vdW-DF-C09 run on MoWO6 in No. 6 finished: formation enthalpy = -2.1 eV/atom
PBE run on cubic barium metastannate finished: atomic volume = 15 Å³/atom; vs experimental value: volume 13.87 Å³/atom (diffraction)
PET-OMat-S (machine-learned potential) run on hexagonal tungsten silicide in No. 180, (0001) facet, 6.6 Å thick finished: surface energy per unit area = 1.7 J m⁻²
LDA run on Si2CGe in Pmn21, (100) surface, 8.4 Å film finished: electron affinity (EA) = 4.7 eV
PBEsol run on MnNi3Ti2O8 in R-3m finished: density of states within about 0.4 eV of the Fermi energy = 0.371 states/eV per atom, spin polarization P close to the Fermi level = -17.21 %, maximum spin magnetic moment on a single atom = 4.133 μB, mixing energy relative to Ni2TiO4 and Mn2TiO4 in the Fd-3m structure = -3.553 meV/atom
LDA run on sudburyite (PdSb) in P63/mmc, Pb substituting for Sb, 1 in 16 (remark: doubtful) finished: substitutional energy = 0.3 eV
PBEsol run on PtIrSi2 in No. 31, (100) facet, 3.5 Å thick finished: average distance from each atom to its closest neighbor = 2.370 Å, z_max − z_min of the slab's atomic positions = 2.453 Å, shortest interatomic distance = 2.370 Å
PBEsol run on CuPt-ordered In2PAs, (11-20) facet, 8.4 Å thick finished: average distance from each atom to its closest neighbor = 2.547 Å, z_max − z_min of the slab's atomic positions = 7.079 Å, shortest interatomic distance = 2.518 Å